First-principles data

monoclinic ZrCd₃Se₂Cl₆ (P2); HSE06+D3; E_f: -1.37 eV per atom
monoclinic SnGeI₄ (P2₁); HSE06+D3; calculated band gap: 1.59 eV
Sc2Hf3Ti7N12 (P-3m1); r2SCAN meta-GGA; net spin moment: 0.00 μB per atom
orthorhombic AlNiSi (Pnma); r2SCAN, from the optical spectrum; plasma frequency of the Drude term: 5.36 eV
monoclinic Hg₂LuNaO₄ (C2/m); DFT (PBEsol); E_f: -1.63 eV per atom
orthorhombic rubidium dibromoiodide (RbIBr₂) (Pnma); r2SCAN+rVV10; frequency of the lowest Γ-point optical mode: 33 cm-1; maximum phonon frequency ω_max at Γ (with NAC): 205 cm-1
BaMgSn (P4/nmm); r2SCAN meta-GGA; mass density: 4.67 g/cm^3; E_coh: 3.03 eV per atom; Fermi-level density of states: 0.087 per eV per atom
LaSI (R-3m); HSE06+D3; calculated minimum direct band gap: 3.81 eV; mass density: 4.95 g/cm^3; signed distance to the hull of all other phases (positive above): 17 meV per atom; vs experimental value: LaSI (orthorhombic, Pbca): density 5.18 g/cm³ (X-ray density)
tetragonal Be₂LiNa₂F₇ (P-42₁m), gap: G0W0; the Bethe-Salpeter equation (on r2SCAN's bands, from G0W0's gap); calculated first bright exciton energy (based on the G0W0 gap): 10.79 eV
orthorhombic AuPb₂CaO₆ (Cmmm); DFT (PBEsol); net spin moment: 0.00 μB per atom
tetragonal TlPtPd₂ (I4/mmm); r2SCAN meta-GGA; volume per atom: 16.6 Å^3/atom
high-temperature barium metasilicate; r2SCAN meta-GGA; E_f: -3.23 eV per atom; vs experimental value: formation enthalpy -389.18 kcal/mol (298 K)
InAlSiO4 (P21/c); r2SCANh; net spin moment: 0.00 μB per atom
orthorhombic BeHI (P2₁2₁2₁); r2SCAN+rVV10; E_f: -0.36 eV per atom
zinc-blende aluminum nitride; HSE06 hybrid DFT; calculated band gap: 4.56 eV; vs experimental value: band gap 5.34 eV (zincblende)
nitratine (sodium nitrate) (R-3c); r2SCAN+rVV10; calculated band gap: 3.65 eV
Li2CaSiO4 (Cm); DFT (PBEsol); volume per atom: 10.5 Å^3/atom; vs experimental value: Li2CaSiO4 (I-42m): volume 10.33 Å³/atom (diffraction)
orthorhombic AuPtRa₂ (Amm2); anisotropic Eliashberg theory in PBEsol; superconducting transition temperature from anisotropic Eliashberg theory: 0.0 K
triclinic MoTe₄Br (P-1); HSE06 hybrid DFT; calculated minimum direct band gap: 1.38 eV
trigonal Ca₃Ge₃Te₂S₄ (P-3m1); an independent-particle absorption spectrum (r2SCAN, shifted to HSE06's gap); ε_∞ (IPA): 15.67; IPA birefringence Δn(0) in the static limit: 0.233; zero-frequency IPA refractive index n(0): 3.96; polarization anisotropy of the absorption onset: 0.55 eV; calculated optical absorption edge minus bandgap: 0.04 eV
tetragonal PdK₂CsH₃ (P4/mmm); r2SCAN meta-GGA; E_f: -0.29 eV per atom
tetragonal Ga₁₃Cu₉S₂₄ (P-4); HSE06+D3; calculated minimum direct band gap: 1.75 eV; mass density: 4.34 g/cm^3; signed distance to the hull of all other phases (positive above): 4 meV per atom
cubic SnPd₂Li (Fm-3m); r2SCAN meta-GGA; mass density: 8.98 g/cm^3; signed distance to the hull of all other phases (positive above): -62 meV per atom; Fermi-level density of states: 0.37 per eV per atom
monoclinic Ga₃ZnTc₅Si₆ (Cc); r2SCAN, on the structure from r2SCAN; r2SCAN electronic dielectric constant ε_∞: 24.19
orthorhombic YTeBr (Pmmn); r2SCAN+D4; net spin moment: 0.00 μB per atom
rhombohedral Ti₃ZnLi₂O₈ (R3m); r2SCAN meta-GGA; net spin moment: 0.00 μB per atom
wurtzite copper(I) iodide; HSE06 hybrid DFT; calculated band gap: 2.64 eV; vs experimental value: CuI (F-43m): band gap 3.12 eV
triclinic MoFeLi₃O₅ (P-1); r2SCAN+U (remark: the magnetic order is undecided); largest atom-resolved magnetic moment: 3.93 μ_B; saturation magnetization: 0.00 T; min(E_non-FM) − E_FM: -67 meV per magnetic atom
ilmenite sodium niobate, gap: HSE06; the Bethe-Salpeter equation (on r2SCAN's bands, from HSE06's gap); first bright exciton energy (based on the HSE06 gap): 4.41 eV
h-tungsten trioxide (P6/mmm); r2SCAN+U; volume per atom: 14.9 Å^3/atom; vs experimental value: volume 14.99 Å³/atom (diffraction)
orthorhombic NiYGe₃ (Cmmm); r2SCAN meta-GGA; signed spin polarisation of the current (majority +, minority −): 0.0 %; min. plasma freq. over all directions: 2.53 eV; maximum plasma frequency over all directions: 4.81 eV; resistivity × mean free path (ρλ): 21.4 10⁻¹⁶ Ω m²; ρλ product along the best axis: 15.7 10⁻¹⁶ Ω m²; ρλ figure of merit along the least favorable axis: 53.0 10⁻¹⁶ Ω m²
triclinic Zr₃Y₂O₉ (P1); r2SCAN meta-GGA; mass density: 5.61 g/cm^3; signed distance to the hull of all other phases (positive above): 26 meV per atom; E_coh: 7.43 eV per atom